Calculated properties

Formula & Symmetry & Case & Functional & Remark & Result & experiment \\
\hline
Ti$_2$Hf$_2$CN$_3$ & #44 & with the lattice vectors of Ti$_2$Nb$_2$CN$_3$ & r2SCAN & - & electron-phonon coupling constant λ 0.518; electrons' mean free path at 300 K 5.933 nm & - \\
lithium thallium phosphide Li$_2$TlP & #225 & - & mTASK & - & calculated band gap 0.7 eV & - \\
ZnCd$_3$In$_2$P$_2$N$_8$ & #1 & - & r2SCAN & doubtful & static permittivity 12 & - \\
cesium potassium palladium bromide CsKPdBr$_4$ & #119 & - & HSE06 & - & calculated band gap 2.9 eV & - \\
SrPbC$_4$N$_4$S$_4$ & #5 & - & BEEF-vdW & - & hole mass (harmonic mean over directions) 1.752 m_e & - \\
CsRbSrSe$_2$O$_8$ & #160 & - & LDA & - & volume 16 Å³/atom & - \\
Cs$_2$SI$_2$Cl$_2$Br$_2$ & #69 & - & HISS+SOC & - & calculated band gap 2.2 eV & - \\
cubic CaNbO$_3$ & - & - & r2SCAN & - & Poisson's ratio (Hill average) 0.339; longitudinal speed of sound in a polycrystal 7.809 km/s; transverse speed of sound in a polycrystal 3.858 km/s; elastic Debye temperature 551.7 K & - \\
Rb$_6$OTe$_2$ & #225 & - & MACE-MPA-0 (machine-learned potential) & - & volume 40 Å³/atom & - \\
YSO & #64 & - & SG4 & - & volume 16 Å³/atom & - \\
Ba2La2TeS3 & Cm & - & PET-OMAD-S (machine-learned potential) & - & energy of formation -1.9 eV/atom & - \\
cesium thallium chloride Cs$_2$TlCl$_5$ & #107 & - & AM05 & - & mean electron mass 0.75 m_e & - \\
potassium copper oxide KCuO & #139 & - & PBEsol & without LO-TO splitting & top optical phonon 606 cm-1 & - \\
Ca$_2$H$_2$O$_2$ClBr & #156 & - & PBEsol & - & elastic Debye temperature 343.6 K & - \\
GaAl$_2$NP$_2$ & #8 & - & MGGAC & - & calculated band gap 1.2 eV & - \\
NbWSiC$_3$ & #156 & - & r2SCAN & - & lowest optical phonon at the zone centre (negative if imaginary) 90.32 cm⁻¹ & - \\
InAlB$_2$Sb$_3$P & #25 & - & BLYP & - & calculated band gap 0.0 eV & - \\
LaIr2Al2B & P4/mmm & - & vdW-DF & - & energy of formation -0.7 eV/atom & - \\
Tl3In2P3S3 & Pmm2 & - & MS1 & - & hole mass (harmonic mean over directions) 0.205 m_e; energy of mixing from In5P3S3 and Tl5P3S3 in the Pmm2 structure 9.364 meV/atom & - \\
Hf2ZrGa3Al6 & Fmmm & at 2 GPa & HISS+SOC & - & calculated band gap 0.0 eV & - \\
Na$_3$InI$_5$Cl & #1 & - & r2SCAN & doubtful & hole mass (harmonic mean over directions) 1.788 m_e & - \\
NaSr2LaSe4 & P2/m & -1.5% biaxial strain in the (001) plane, other dimensions held & vdW-DF & - & calculated band gap 1.6 eV & - \\
intermetallic LaPtNiSn & #160 & - & PBEsol & - & energy of formation -0.7 eV/atom & - \\
gallium telluride Ga$_2$Te$_5$ & #87 & biaxially strained by +2.4% in the (001) plane & DD-PBE0 & - & calculated band gap 1.5 eV & Ga2Te5 (I4/m): smallest direct gap = 1.36 eV (film, optical absorption corrected for scattering) \\
NaLaHfO4 & P4/nmm & - & r2SCAN & without LO-TO splitting & top optical phonon 784 cm-1 & - \\
CsK2As & Fm-3m & - & PET-OMAD-S (machine-learned potential) & - & energy of formation -0.3 eV/atom & - \\
BaPb3Se4 & Cmmm & - & LDA & - & shear modulus (Hill average) 26.87 GPa; Young's modulus (Hill average) 69.17 GPa; Poisson's ratio (Hill average) 0.287; longitudinal speed of sound in a polycrystal 3.430 km/s; transverse speed of sound in a polycrystal 1.874 km/s & - \\
rock-salt TiC & #225 & -1.5% [001] uniaxial strain & HSE03 & without LO-TO splitting & top optical phonon 572 cm-1 & - \\
WSn$_2$SSe$_5$ & #156 & - & LDA & - & density of states within about 0.2 eV of the Fermi level 0.200 states/eV per atom & - \\
Rh2O3(II)-type In$_2$O$_3$ & - & +4.5% (001) biaxial strain, out-of-plane dimension fixed & r2SCAN & - & mean distance to the nearest neighbour 2.194 Å; shortest distance from O to its first shell of neighbours 2.170 Å; longest distance from O to its first shell of neighbours 2.395 Å & - \\
Ti$_2$GeAsTe$_2$ & #115 & - & r2SCAN+D3(BJ) & - & density of states within about 0.4 eV of the Fermi level 0.380 states/eV per atom & - \\
zinc lead fluoride ZnPbF$_6$ & #148 & +3% [1-100] uniaxial strain & SOGGA & - & energy relative to the unstrained cell 0.154 meV/atom; uniaxial stress, positive in tension 0.745 GPa & - \\